{"formula": "Ti2HfSr3O9", "sg": "P-3m1", "case": "-3% biaxial strain in the (0001) plane", "xc": "HSE06", "theoretical band-gap energy [eV]": 3.74}
{"formula": "Pt2PdMn", "sg": "P4mm", "case": "on the lattice of MnPdCo2", "xc": "LDA", "theoretical band-gap energy [eV]": 0.00}
{"formula": "IrOsS4", "sg": "P2/m", "case": "at 0.5 GPa", "xc": "LDA", "theoretical band-gap energy [eV]": 0.00}
{"formula": "ordered Hg0.5Zn0.5Te", "sg": "P3m1", "case": "P3m1 order with 17% unlike pairs", "xc": "PBE+D3", "theoretical band-gap energy [eV]": 0.00}
{"formula": "ZnMgSiO4", "sg": "Imma", "xc": "HSE06@PBE", "theoretical band-gap energy [eV]": 5.21}
{"formula": "B2 PdZn", "xc": "PBE", "theoretical band-gap energy [eV]": 0.00}
{"formula": "ordered Sn0.5Si0.5O2", "sg": "P6_3mc", "xc": "PBE0+D3(BJ)-ATM", "theoretical band-gap energy [eV]": 5.69}
{"formula": "ordered In0.5Al0.5P", "sg": "P-4m2", "case": "+2% biaxial strain in the (001) plane", "xc": "HSE06@PBE", "remark": "doubtful: the k-mesh, or the interpolation on it, may be too coarse", "theoretical band-gap energy [eV]": 2.09, "experiment": "In0.5Al0.5P (zincblende random alloy, F-43m): smallest direct gap = 2.6 eV (film, low-temperature optical absorption)"}
{"formula": "TiO2", "sg": "C2", "xc": "PBEsol", "theoretical band-gap energy [eV]": 3.62, "experiment": "TiO2 (anatase, I41/amd): band gap = 3.2 eV"}
{"formula": "ZnS", "sg": "P6_3/mmc", "xc": "HSE03", "theoretical band-gap energy [eV]": 1.31, "experiment": "ZnS (sphalerite, F-43m): band gap = 3.6 eV (at Γ)"}
{"formula": "Pb2SbVO6", "sg": "Pmm2", "xc": "revPBE", "theoretical band-gap energy [eV]": 0.00}
{"formula": "Zr2SnN4", "sg": "Imma", "xc": "GLLB-SC", "theoretical band-gap energy [eV]": 2.81}
{"formula": "Nb5ZrCN5", "sg": "P3m1", "case": "at 8 GPa", "xc": "revTPSS", "theoretical band-gap energy [eV]": 0.00}
{"formula": "PbGeSiN4", "sg": "Pm", "xc": "PBE", "theoretical band-gap energy [eV]": 0.46}
{"formula": "ordered W0.5Mo0.5N", "sg": "P-3m1", "case": "+3% uniaxial strain along [0001]", "xc": "LDA", "theoretical band-gap energy [eV]": 0.00}
{"formula": "AlB2P3", "sg": "P3m1", "xc": "PBE", "theoretical band-gap energy [eV]": 0.00}
{"formula": "Na2Pt", "sg": "P63/mmc", "case": "+1% biaxial strain in the (10-10) plane", "xc": "HSE06", "remark": "doubtful: the step to a band edge, which was taken from another method's bands, may not hold here", "theoretical band-gap energy [eV]": 0.00}
{"formula": "TiHfAl4O10", "sg": "Amm2", "case": "+2.4% biaxial strain in the (001) plane, other dimensions held", "xc": "LAK", "theoretical band-gap energy [eV]": 3.67}
{"formula": "PbZnSeTe", "sg": "Fmmm", "case": "at 4 GPa", "xc": "PBEsol", "theoretical band-gap energy [eV]": 0.00}
{"formula": "Nb2Ta2AsP3", "sg": "C2", "xc": "LDA", "theoretical band-gap energy [eV]": 0.00}
{"formula": "ZrHf3S5Se3", "sg": "Pm", "case": "+4.5% uniaxial strain along [100]", "xc": "HSE06", "theoretical band-gap energy [eV]": 1.22}
{"formula": "3C-SiC", "sg": "F-43m", "xc": "PBE0+D3(BJ)-ATM", "theoretical band-gap energy [eV]": 2.95, "experiment": "band gap = 2.2 eV (3C, bulk)"}
{"formula": "Y3LaO6", "sg": "R3", "case": "-1% biaxial strain in the (0001) plane", "xc": "HSE06@PBE", "theoretical band-gap energy [eV]": 6.03}
{"formula": "Nb2LiKO6", "sg": "R3", "xc": "PBEsol", "theoretical band-gap energy [eV]": 2.69}
{"formula": "Zn5CaO6", "sg": "Cm", "xc": "PBE0@PBE", "theoretical band-gap energy [eV]": 3.54}
{"formula": "ZnMg2O3", "sg": "P-3m1", "case": "+3% uniaxial strain along [0001]", "xc": "GW (G₀W₀@PBE)", "theoretical band-gap energy [eV]": 4.56}
{"formula": "AlN", "xc": "GW (G₀W₀@PBE)", "theoretical band-gap energy [eV]": 5.65, "experiment": "band gap = 6.2 eV (wurtzite, 300 K, direct)"}
{"formula": "GaInO3", "sg": "Cm", "case": "+3% uniaxial strain along [010], other dimensions held", "xc": "HSE06@PBE", "theoretical band-gap energy [eV]": 2.61, "experiment": "unstrained GaInO3 (β-Ga2O3 type, C2/m): band gap = 3.3 eV (approximate)"}
{"formula": "NbAlN2", "sg": "P3m1", "case": "on the lattice of NbVN2", "xc": "MS2", "theoretical band-gap energy [eV]": 0.00}
{"formula": "HfSnO4", "sg": "Cmmm", "xc": "HSE03", "theoretical band-gap energy [eV]": 3.50}
{"formula": "Cu2In2S3Se", "sg": "C2", "case": "-0.5% biaxial strain in the (001) plane", "xc": "r2SCAN", "theoretical band-gap energy [eV]": 0.30, "experiment": "CuInS1.5Se0.5 (alloy, I-42d): band gap = 1.3 eV (film, spray pyrolysis)"}
{"formula": "rhombohedral Al4C3", "xc": "LDA (VWN)", "theoretical band-gap energy [eV]": 1.33, "experiment": "band gap = 2.3 eV (single crystal, optical absorption)"}